optB86b-vdW run on ordered Li3P0.5As0.5 (P-6m2), +1.5% biaxial strain in the (10-10) plane finished: CBM effective mass = 0.30 m_e
PBE+D3(BJ) run on VGaS2Se2 (P2/m) finished: E_form = -0.54 eV/atom
PBE run on MnCdSSe (P3m1), spins alternating (0001) planes finished: volume = 25.9 A^3/atom
PBE run on La4N2Te3 (Pnnm) finished: CBM effective mass = 0.66 m_e
B3PW91 run on InGa3As4 (Amm2) finished: calculated direct band gap = 0.975 eV; vs measured: In0.25Ga0.75As (alloy, F-43m): band gap = 1.18 eV (film, strained on GaAs, optical measurement)
PBEsol run on Al3Cu (R-3m) (remark: doubtful) finished: mean Fermi speed = 10.16 10⁵ m/s
PBEsol run on ordered Ga0.5Al0.5BN2 (Cm), -1.2% biaxial strain in the (001) plane (remark: doubtful) finished: CBM effective mass = 0.68 m_e
PBE+D3(BJ) run on ordered In0.5Ga0.5Se0.5S0.5 (P3m1), at 2 GPa finished: lattice parameter a = 3.760 Å, lattice constant c = 15.65 Å, mass density = 5.121 g/cm3, mean nearest-neighbour (NN) spacing = 2.489 Å, d_min(In–first shell) = 2.501 Å, longest In bond length in the first coordination shell = 2.598 Å
PET-OMat-S (machine-learned potential) run on W3Re (P4/mmm) finished: E_form = 0.04 eV/atom
PBEsol run on Au4Ag (C2/m) finished: calculated energy band gap = 0.00 eV
CHGNet 0.3.0+D3(BJ) (machine-learned potential) run on Ba3In2O6 (I4/mmm), -0.8% biaxial strain in the (100) plane finished: E(ε) − E(0) = 0.420 meV per atom, average in-plane normal stress (+ tensile, − compressive) = -0.654 GPa
r2SCAN run on ordered W0.25Mo0.75N (C2/m), -3% uniaxial strain along [010] finished: longest N bond length in the first coordination shell = 2.220 Å, average lateral strain = 0.719 %
r2SCAN run on Ti3SrO6 (P4/mmm) finished: net magnetic moment μ = 0.20 Bohr magnetons per atom
PBEsol run on Pd3PbSe4 (Pmmm), on the lattice of PbPd3S4 finished: density of states within about 0.2 eV of the Fermi energy = 0.300 states/eV per atom
PBEsol run on Ba2AlTaO6 (barium aluminum tantalate) (P4/mmm) finished: volume = 12.8 A^3/atom
PBEsol run on Ti2YKO6 (P4/mmm) finished: direction-averaged hole mass mh (harmonic mean) = 1.371 m_e
PBE run on ZrHf4CN4 (R3m), -1.2% uniaxial strain along [1-100] finished: volume = 11.9 A^3/atom
rVV10 run on In2Ge2O5 (P-3m1) finished: E_form = -1.22 eV/atom
rigid-ion Morse (force field) run on tetragonal barium titanate (remark: doubtful) finished: lowest zone-center optical phonon frequency (negative if imaginary) = 192.2 cm-1
WC run on BaS2 (barium disulfide) (C2/c), +1% biaxial strain in the (001) plane finished: volume = 28.8 A^3/atom; vs measured: unstrained BaS2 (C2/c): volume = 29.04 Å³/atom (diffraction)
r2SCAN run on ordered Mg0.5Zn0.5O (Cm) finished: volume = 11.8 A^3/atom
WC run on tetragonal rutile tin dioxide finished: calculated energy band gap = 0.96 eV; vs measured: band gap = 3.6 eV (bulk)
HSE06@PBE run on chalcopyrite AgAlSe2 (I-42d) finished: calculated energy band gap = 2.26 eV; vs measured: band gap = 2.55 eV (chalcopyrite)
LDA run on AgLi4Cl5 (R-3m), +1% uniaxial strain along [11-20] finished: volume = 16.5 A^3/atom
PBE run on ZnBa2TeO6 (Fm-3m), +1% biaxial strain in the (001) plane finished: volume = 14.7 A^3/atom
r2SCAN run on Ga2AlBN4 (Cm), at 6 GPa (remark: doubtful) finished: direction-averaged hole mass mh (harmonic mean) = 1.058 m_e
LDA run on YScN2 (Cm) (remark: doubtful: it includes the strain energy of another functional's geometry) finished: ΔE vs. C2/m order = -5.268 meV per atom
PBEsol run on Zr2PbSrO6 (Pmm2), +1.6% biaxial strain in the (010) plane (remark: doubtful) finished: direction-averaged hole mass mh (harmonic mean) = 1.878 m_e
MACE-MPA-0 (machine-learned potential) run on beta-yttrium disilicate (C2/m), -0.8% uniaxial strain along [001] finished: volume = 13.4 A^3/atom; vs measured: unstrained Y2Si2O7 (C2/m): volume = 12.92 Å³/atom (280 K, diffraction)
PBE run on τ-Co21Zr2B6 finished: volume = 10.2 A^3/atom; vs measured: volume = 10.26 Å³/atom (diffraction)
PBE run on ZrAsBr, two-dimensional (2D) nanosheet, +4% biaxial strain in its plane finished: lowest zone-center optical phonon frequency (negative if imaginary) = 75.28 cm-1
PBE run on ordered Ba0.5Sr0.5RuO3 (Imm2) finished: net magnetic moment μ = 0.39 Bohr magnetons per atom